First-principles data

| formula | symmetry | system | functional | cell volume per atom [A^3/atom] | experimental value |
|---|---|---|---|---|---|
| S2Ti | I41/amd | - | WC | 18.7 | S2Ti (C2/m): volume 39.12 Å³/atom (diffraction) |
| AgAlSi | P4/nmm | - | PET-OMAD-S (machine-learned potential) | 16.8 | - |
| GeMgN2 | P3m1 | +3% biaxial strain in the (0001) plane | PBE+D3 | 12.8 | - |
| greenockite (CdS) | - | - | Stillinger-Weber (force field) | 24.8 | volume 25.12 Å³/atom (diffraction) |
| CrB-type CaSi | Cmcm | - | PBEsol | 23.0 | volume 24.22 Å³/atom (diffraction) |
| 3R-CuInO2 | - | - | r2SCAN | 13.8 | volume 13.60 Å³/atom (diffraction) |
| MoP | P-6m2 | - | SevenNet-0 (machine-learned potential) | 14.6 | volume 14.35 Å³/atom (diffraction) |
| As4B3Ga | P-43m | - | PBEsol | 15.7 | - |
| CoCu2Ti | P4mm | - | optB88-vdW | 12.6 | - |
| ScInYN3 | P3m1 | - | PET-OMAD-S (machine-learned potential) | 12.6 | - |
| c-BN | - | +1.2% uniaxial strain along [001] | PET-OMat-S (machine-learned potential) | 6.0 | unstrained BN (F-43m): volume 5.91 Å³/atom (diffraction) |
| MgAgAs-type LuNiSb | - | - | PBEsol | 19.7 | volume 20.04 Å³/atom (diffraction) |
| rock salt BaTe | Fm-3m | - | SCAN | 43.8 | volume 42.62 Å³/atom (diffraction) |
| Li5NaS3 | Imm2 | - | PET-OMat-S (machine-learned potential) | 16.9 | - |
| Ga2AlN3 | P3m1 | - | PET-OMAD-S (machine-learned potential) | 11.1 | - |
| Ag2ZnGe | F-43m | - | PBEsol | 16.7 | - |
| H2Na2Pd | I4/mmm | - | PET-MAD-S 1.6 (machine-learned potential) | 13.9 | - |
| B3 BeTe | - | -1% uniaxial strain along [111] | PW91 | 22.6 | - |
| SSe3Zn4 | P-43m | - | PBE | 22.7 | - |
| O3-NaScO2 | R-3m | - | PBEsol | 11.6 | volume 11.77 Å³/atom (diffraction) |
| AsGaInP | R3m | - | PBEsol | 24.0 | - |
| rutile GeO2 | P42/mnm | started as rutile | PBEsol | 9.4 | volume 9.26 Å³/atom (diffraction) |
| AuCu I | - | +0.5% biaxial strain in the (001) plane | EAM (force field) | 14.4 | unstrained AuCu (P4/mmm): volume 14.39 Å³/atom (diffraction) |
| α-CsCl | Pm-3m | - | PBE+D3 | 36.9 | volume 34.84 Å³/atom (diffraction) |